Simulation summary

* ferroelectric LiNbO3, +2.4% strain applied along the [0001] axis: PBEsol V/N 10.6 Å³/atom; vs expt.: unstrained LiNbO3 (R3c): volume = 10.62 Å³/atom (293 K, diffraction)
* CMgScSnTi in Pmmm: SOGGA V/N 16.4 Å³/atom
* Ge3PbSi3Sn in Pm: PET-OMAD-S (machine-learned potential) V/N 24.7 Å³/atom
* MgSe2Zn in R-3m: r2SCAN V/N 19.7 Å³/atom
* Zr3Pt2PdZn3 in P-62m: PET-OMAD-S (machine-learned potential) V/N 16.9 Å³/atom
* S4Se2Zr3 in P31m: rev-vdW-DF2 V/N 23.6 Å³/atom
* AuRuZn2 in Fm-3m: r2SCAN+SOC V/N 14.1 Å³/atom
* β-ErH2 in Fm-3m, +2% biaxial strain in the (110) plane: r2SCAN V/N 11.8 Å³/atom; vs expt.: unstrained ErH2 (Fm-3m): volume = 11.20 Å³/atom (diffraction)
* Ba2Nb2O7 in C2/m, -3% uniaxial strain along [010]: PBEsol V/N 19.8 Å³/atom
* KLaTl2I6 in R3: HSE06 V/N 50.5 Å³/atom
* Hg7S2Se2Te3 in R3m: PET-OMat-S+D3(BJ) (machine-learned potential) V/N 30.8 Å³/atom
* SnSi5C6 in P3m1, -1.6% biaxial strain in the (0001) plane: GFN1-xTB (tight binding) V/N 11.3 Å³/atom
* AlIn4P4Sb in Imm2: BLYP V/N 28.5 Å³/atom
* Al4InPt5 in P4/mmm: TM V/N 14.9 Å³/atom
* stannite Ag2SnTe4Zn: HSE06 V/N 32.4 Å³/atom
* Ti2Rh2BiAs in P-4m2: optB86b-vdW V/N 18.5 Å³/atom
* MoRu in Pmma: MACE-MPA-0 (machine-learned potential) V/N 15.0 Å³/atom
* Ni2Sc3Zn in P4/mmm: PET-OMat-S (machine-learned potential) V/N 16.8 Å³/atom
* CsAgAsCl6 in C2, -0.5% uniaxial strain along [001]: PBEsol V/N 32.5 Å³/atom
* α-cristobalite O2Si in P4_12_12: non-SCC DFTB (tight binding) V/N 13.5 Å³/atom; vs expt.: volume = 14.27 Å³/atom (296 K, diffraction)
* ilmenite-type NaNbO3 in R-3: AM05 V/N 13.1 Å³/atom; vs expt.: volume = 12.83 Å³/atom (diffraction)
* Al4AsInP4 in R3m, -2% strain applied along the [1-100] axis: GFN1-xTB (tight binding) V/N 22.2 Å³/atom
* FrI2K in R-3m, biaxial ε∥ = -3%, (0001) plane: r2SCAN V/N 51.4 Å³/atom
* CuInTiZn in F-43m: BEEF-vdW V/N 16.5 Å³/atom